First-principles data

compound  space group  system  functional  calculated smallest direct gap [eV]  experimental value
InTe  P63/mmc  ultrathin sheet, 2L  HSE06@PBE  1.600  InTe (P63/mmc): band gap = 2.1 eV (film, 1 layer, scanning tunnelling spectroscopy)
Sn3MgO4  I4mm  ultrathin sheet, 1 ML  HSE06@PBE  3.456  -